## Pt [Fm-3m]
r²SCAN results
density of states within about 0.2 eV of the Fermi level: 1.736 states/eV per atom
mean Fermi velocity: 4.389 10⁵ m/s
shear modulus (Hill average): 48.52 GPa
Young's modulus (Hill average): 137.4 GPa
elastic constant C11: 329.6 GPa
elastic constant C12: 245.2 GPa
measured: shear modulus 64 GPa (approximate, sample dependent), Young's modulus 168 GPa (isotropic), C11 358 GPa (extrapolated to 0 K), C12 250.7 GPa (cubic, single crystal)